DFT results

crystal; symmetry; case; theory; remark; result; measured
TlCuTiS3; P21/m; -; r2SCAN+rVV10; -; net spin moment 0.00 μ_B/atom; -
BiMnBaF; P4/nmm, No. 129; -; r2SCAN; -; "ρ 6.80 g cm⁻³; energy relative to competing phases -41 meV atom⁻¹; energy of cohesion 4.07 eV/atom"; -
Sc5GeSe5(101) surface; C2/m, No. 12; -; r2SCAN+rVV10; -; γ_surf 0.77 J/m^2; -
CrB-type GaLa(010) surface; Cmcm, No. 63; -; r2SCAN; -; workfunction 2.50 eV; -
YLiSiO4; P21/c, No. 14; temperature: 300, mass of: Li, mass: 39.0; Boltzmann equation in r2SCAN, with Li's mass set to 39; -; "r2SCAN Boltzmann-transport lattice thermal conductivity κ_lat at 300 K, averaged over x, y and z, with the mass of one element artificially changed 4.74 W/mK; r2SCAN Boltzmann-transport lattice thermal conductivity κl along the best-conducting direction at 300 K after mass substitution on one element 5.25 W/mK; lattice thermal conductivity along the least conductive direction at 300 K (BTE, r2SCAN, one element's atomic mass modified) 3.92 W/mK; ratio of κph along the most conductive direction to that along the least conductive at 300 K with one element assigned a different mass (Boltzmann transport, r²SCAN meta-GGA) 1.34; orientationally averaged lattice thermal conductivity κl at 300 K with monoisotopic elements and mass substitution on one species (Peierls–Boltzmann equation, r2SCAN) 4.79 W/mK; mean relative phonon linewidth at 300 K (BTE, r2SCAN, one element's mass changed) 2.35 %"; -
Y2Pt3Cu; P63/mmc; -; r2SCAN; -; formation energy -1.04 eV/atom; -
NbTa3C; C2/m, No. 12; -; r2SCAN; -; cell volume per atom 15.6 Å³/atom; -
wolframite-type MoMnO4; -; -; Boltzmann equation in the hybrid HSE06; without scattering by spins; "ratio of maximum to minimum directional lattice thermal conductivity at 300 K from the Boltzmann transport equation with HSE06 3.06; smallest eigenvalue of the HSE06 κl tensor at 300 K 1.56 W/mK; HSE06-BTE ⟨κl⟩ at 300 K 3.10 W/mK"; -
Ti6Sc2O; P-3m1, No. 164; -; r2SCAN; -; formation energy -0.61 eV/atom; -
GaAuZr; P-6m2, No. 187; -; r2SCAN; -; "hyperbolic bandwidth 0.00 eV; chroma C* 6; lightness in CIE L*a*b* colour space 79; a* -5; b* component in CIE L*a*b* color space 4; smallest principal plasma frequency ħω_p 1.96 eV"; -
CaGeTe2; Pm, No. 6; -; r2SCAN+rVV10, at 300 K with vibrations; -; phonon-corrected volume V at 300 K from the r2SCAN meta-GGA 30.87 Å³/atom; -
SnPd3Sr3(170) surface; Cmcm, No. 63; -; r2SCAN+rVV10; -; workfunction 2.67 eV; -
Bi2O2Se; I4/mmm; -; r2SCAN+rVV10; -; cell volume per atom 18.4 Å³/atom; volume 18.49 Å³/atom (diffraction)
In5P3Te3; Pmm2, No. 25; -; HSE06; -; "thermal-conductivity-weighted median phonon mean free path at 300 K from HSE06 BTE calculations 37.1 nm; τ_4ph⁻¹/τ_tot⁻¹ for heat-carrying phonons at T = 300 K (HSE06, Boltzmann equation) 23.1 %"; -
Gd3Sb5O12; I-43m, No. 217; -; Meep, on r2SCAN with the gap of HSE06; -; "extinction ratio of the wire grid at 193 nm 32.9 dB; wire-grid polarizer transmittance at 193 nm 29 %"; -
Sc3Te2Se; C2/m; -; r2SCAN; -; cell volume per atom 23.8 Å³/atom; -
Mo3Al4Si2; C2; -; r2SCAN; -; cell volume per atom 14.5 Å³/atom; -
ZnCu2SiTe2S2; C2, No. 5; -; r2SCAN+rVV10; -; "mean refractive index change per unit pressure 1.82 10⁻³ per GPa; maximum stress-optic coefficient 43.6 per TPa; max. AOFM for longitudinal acoustic waves 9.42 10⁻¹⁵ s³/kg; largest Brillouin scattering figure of merit n⁷p²/ρv 571.4 10⁻⁹ m² s/kg"; -
Bi2Sn2Mg; Cmc21, No. 36; -; r2SCAN+rVV10; -; "shear elastic modulus 11 GPa; elastic modulus 30 GPa"; -
BeCd3Te4; I-42m, No. 121; -; HSE06; -; calculated electronic band gap 1.99 eV; -
Th; Fm-3m; spin-orbit: if heavy; the bands' velocities (r2SCAN, with PBEsol's spin-orbit correction); -; Drude plasma energy at the r2SCAN level, with any correction for the spin-orbit interaction 6.26 eV; -
Nb3InO9; P21, No. 4; -; HSE06; -; calculated electronic band gap 4.29 eV; -
Ni2SrSi; Pmmn, No. 59; -; r2SCAN+rVV10; -; "hyperbolic bandwidth 0.32 eV; chroma C* 7; lightness in CIE L*a*b* colour space 78; a* 1; b* component in CIE L*a*b* color space 7; smallest principal plasma frequency ħω_p 1.11 eV"; -
HgCu2GeTe2Se2; C2, No. 5; -; Boltzmann equation in r2SCAN; without scattering by electrons; "isotropic average of the lattice thermal conductivity tensor at 300 K (Boltzmann transport, r2SCAN meta-GGA) 1.88 W/mK; r2SCAN BTE phonon thermal conductivity κph in the direction of poorest heat conduction at 300 K 1.63 W/mK; lattice thermal conductivity anisotropy ratio κ_max/κ_min at 300 K (BTE, r2SCAN) 1.24"; -